Ta2Br (space group #12) was studied in PET-MAD-S 1.6 (machine-learned potential) (remark: without LO-TO splitting), where its ω_max(Γ) equals 197 cm^-1.
PbSi3C4 (space group #156) (+1.5% strain along the [11-20] axis, no transverse cell relaxation) was studied in r2SCAN0, where its calculated band-gap energy equals 1.9 eV.
SnIn2CdO6 (space group #187) was studied in r2SCAN+D3(BJ), where its formation enthalpy equals -1.5 eV per atom.
RuLaBa2O6 (space group #148) was studied in LDA, where its max. atomic spin moment m_s equals 1.866 μ_B. Measurements on RuLaBa2O6 (P-1) find an ordered moment of 1.96 μB (powder, for Ru, neutron diffraction).
WPbSe4 (space group #10) was studied in rev-vdW-DF2, where its volume per atom equals 25 Å³ per atom.
Within HSE06@PBE, Ge2SnSiO8 (space group P1) (-0.75% biaxial strain in the (001) plane) is found to have a calculated lowest direct bandgap of 5.225 eV.
Mo3TaCN (space group #8) (+2.25% equibiaxial strain in (001)) was studied in GGA-PBEsol, where its electronic DOS in a window of about ±0.2 eV centered on the Fermi energy equals 0.593 states/eV per atom, its elastic strain energy equals 16.26 meV per atom and its mean in-plane stress (negative in compression) equals 8.979 GPa.
Within r²SCAN, SnSi3C2Ge2 (space group #6) (+1.6% equibiaxial strain in (010)) is found to have a cell length a of 5.181 Å, a lattice parameter b of 3.568 Å, a c-axis lattice parameter of 7.364 Å, a calculated density of 4.541 g cm⁻³, a mean nearest-neighbour (NN) spacing of 2.060 Å and a minimum distance from Sn to its nearest neighbors of 2.238 Å.
In7Au4Sb (space group #38) (uniaxial [010] strain of +3%) was studied in GGA-PBEsol, where its electronic DOS in a window of about ±0.4 eV centered on the Fermi energy equals 0.333 states/eV per atom, its elastic strain energy equals 4.134 meV per atom and its axial stress under uniaxial loading (tensile positive) equals 1.766 GPa.
NbSiC2 (space group #156) was studied in SevenNet-l3i5 (machine-learned potential), where its lowest optical phonon frequency at Γ (imaginary shown as negative) equals 36.31 cm^-1.
Within GGA-PBEsol, AlGaInSb3 (space group #156) is found to have a formation enthalpy of -0.1 eV per atom.
HfSi5C6 (space group P3m1) was studied in GFN1-xTB (tight binding) (remark: doubtful), where its directionally averaged hole effective mass (harmonic mean) equals 1.942 m_e.